- SrPbHf2O6 (Imm2), -0.75% biaxial strain in the (100) plane: HSE06 volume 13.5 Å³/atom
- rock-salt InSe (Fm-3m): r2SCAN volume 25.2 Å³/atom
- lanthanum(III) oxide (Pnma), -0.5% biaxial strain in the (100) plane: PET-OMat-S+D3(BJ) (machine-learned potential) volume 15.6 Å³/atom [observed: unstrained La2O3 (Ia-3): volume = 18.62 Å³/atom (diffraction)]
- C5H5NTe3 (P-1): r²SCAN+D3(BJ) volume 14.9 Å³/atom
- antimony(III) sulfide (R-3c): r²SCAN-L volume 28.2 Å³/atom [observed: Sb2S3 (Pnma): volume = 24.16 Å³/atom (diffraction)]
- CdHg2S2Se (Cmc21), at 4.5 GPa: Stillinger-Weber (force field) volume 24.3 Å³/atom
- manganese aluminum (P4/mmm), spins parallel: r2SCAN volume 13.4 Å³/atom
- CaMgCo2Si2 (P-3m1), at 9 GPa: PBEsol volume 14.4 Å³/atom
- W2IrAg (Pmm2), at 4 GPa: PBEsol volume 15.0 Å³/atom
- Sc2RuIr (Fm-3m): HSE06 volume 16.3 Å³/atom
- C14H24Pb2 (C2/m): PET-OMAD-S+D3(BJ) (machine-learned potential) volume 10.3 Å³/atom
- Sn3Pb6Si5 (R3m): PET-MAD-S 1.6 (machine-learned potential) volume 31.9 Å³/atom